- LaPd4Zn (Cmmm), -1.5% biaxial strain in the (100) plane: HISS calculated bandgap energy 0.0 eV
- HfO2 (Pca21), +1% biaxial strain in the (100) plane: r2SCAN V/N 11 Å3/atom [experimental value: unstrained HfO2 (P21/c): volume 11.53 Å³/atom (diffraction)]
- Ca4MgS5 (Immm): HSE06 calculated bandgap energy 3.5 eV
- Sr2Ca2Cd2As2SbP (Cm): SOGGA V/N 26 Å3/atom
- Mg5CdZn2O8 (P4/mmm), at 10 GPa: G0W0+BSE refractive index at λ = 589 nm from the Bethe–Salpeter equation 1.911
- Ti3Mo5 (Fmmm): r2SCAN V/N 16 Å3/atom
- MgHf2C (P63/mmc): r2SCAN-L ΔEf -0.5 eV/atom
- Cs3NaSe (Pm-3m): mBJ calculated Eg^dir 0.831 eV